DFT results

Compound & Space group & System & Theory & Mean atomic volume [Å3/atom] & measured \\
\hline
orthorhombic TiBaO3 & C2221 & +2.4% equibiaxial strain in (001) & DFT-PBEsol & 13.5 & unstrained TiBaO3 (R3m): volume = 12.83 Å³/atom (diffraction) \\
hexagonal Pt2Ge & P63/mmc & pressure: 5 GPa & PET-OMAD-S (machine-learned potential) & 14.8 & - \\
hcp Mo & - & - & DFT (r2SCAN) & 16.0 & Mo (Im-3m): volume = 15.58 Å³/atom (diffraction) \\
tetragonal TiZr2HfO8 & P-4m2 & - & SevenNet-0 (machine-learned potential) & 11.2 & - \\